Computed values

With DFT-LDA, we obtain for Zn$_2$MgNi (P4/mmm, No. 123) (remark: doubtful: it includes the strain energy of another functional's geometry) a formation energy per atom of -0.1 eV atom⁻¹.
Calculations on Ge$_2$C (P3m1, No. 156) with GGA-PBEsol yield a D(E) averaged from about 0.4 eV below to about 0.4 eV above E$_F$ of 0.281 states/eV per atom.
Calculations on EuTe (Fm-3m) (+2% uniaxial strain along [111]) with WC yield a maximum local spin moment of 7.032 μB. Experimentally, unstrained EuTe (NaCl type, Fm-3m) has an ordered moment of 6.94 μB (for Eu, extrapolated to 0 K).
Calculations on zinc-blende SnC with DFT-LDA yield an electron effective mass m* of 0.09 m_e.
With GGA-PBE, we obtain for HfSi (Cmcm, No. 63) a formation energy per atom of -0.5 eV atom⁻¹. In the lab, HfSi (Pnma) shows a formation enthalpy of -142.26 kJ/mol.
With LAK, we obtain for ZrHfO$_4$ (Cmmm, No. 65) (remark: doubtful: it includes the strain energy of another functional's geometry) a formation energy per atom of -3.9 eV atom⁻¹.
With GGA-PBEsol, we obtain for AlRbO$_2$ (Fd$\bar{3}$m, No. 227) a theoretical density of 3.687 g/cm3, a ⟨d$_{NN}$⟩ of 2.140 Å, an a-axis lattice constant of 8.044 Å and an average Rb-site bond length (20 nearest neighbors) of 3.394 Å. Measurements on it find a = 7.91 Å (diffraction).
Calculations on TiCs$_2$BrI$_5$ (I4mm, No. 107) with PET-OMAD-S (machine-learned potential) (remark: without LO-TO splitting) yield a highest Γ-point phonon frequency of 238 cm^-1.